CsCl-type AuMg
functional: PET-MAD-S 1.6 (machine-learned potential)
arithmetic mean of the Voigt and Reuss shear moduli: 29.06 GPa
aggregate Young's modulus Y (VRH): 77.34 GPa
elastic tensor component C11: 92.19 GPa
elastic tensor component C12: 68.05 GPa
elastic tensor component C44: 51.61 GPa
VRH Poisson's ratio: 0.331

magnesium chromite in No. 141
functional: r2SCAN+rVV10
maximum local spin moment: 2.411 μB
measured: ordered moment 1.94 μB (for Cr, neutron diffraction)

zirconium tetrabromide in No. 13
functional: rev-vdW-DF2
volume per atom: 32.4 Å3/atom

zinc silicon nitride in No. 160
functional: DFT-PBEsol
remark: doubtful
total (electronic + ionic) dielectric constant: 10.9

ordered Ta1.5Nb0.5O5 in No. 8, S_O (site 7 of 8), site fraction 1/20
functional: DFT-PBE
lattice parameter along the a axis: 7.901 Å
cell length b: 7.817 Å
c: 6.919 Å
average nearest-neighbor distance at the 3-coordinate dopant site: 2.431 Å
volumetric strain based on volume per atom: 3.204 %

(100) t-zirconium dioxide surface, 3.6 Å slab
functional: DFT-PBEsol
computed min. direct gap: 3.654 eV
measured: ZrO2 (tetragonal, P42/nmc): smallest direct gap 5.87 eV (film, nanostructure, 5 nm layers in Al2O3 nanolaminate, Al2O3 absorption subtracted, optical transmission and reflection)

(10-10) ordered Ge0.75Si0.25 surface in No. 186, H-terminated 3.4 Å slab
functional: PET-OMAD-S (machine-learned potential)
surface formation energy with respect to the bulk and H2 molecules: 0.224 J m⁻²

Cs2PdPt2Se4 in Fmmm, (110) surface, 11.4 Å film
functional: rVV10
work function: 4.16 eV

Ge2Si3Sn in No. 44, H_i^{×}, periodic cell with 30 atoms
functional: DFT-r2SCAN
computed widest DOS gap near the Fermi level E_F: 0.256 eV
computed energy gap between occupied and unoccupied states: 0.000 eV

Br3CsIK3 in No. 221
functional: DFT-r2SCAN
lattice parameter along the a axis: 6.964 Å

fcc cobalt
functional: WC
density of states N(E) averaged over approximately E_F ± 0.2 eV: 1.137 states/eV per atom
avg. Fermi velocity v_F: 3.765 10⁵ m/s
spin polarisation near the Fermi level: -73.04 %
maximum local spin moment: 1.665 μB
measured: Co (cubic close-packed (fcc), nanocrystalline, Fm-3m): ordered moment 1.8 μB (film, 21.6 nm, for Co, 300 K, SQUID magnetometry)

(11-20) NiAs-type nickel monosulfide surface, 5.1 Å slab
functional: DFT-PBEsol
density of states N(E) averaged over approximately E_F ± 0.4 eV: 0.765 states/eV per atom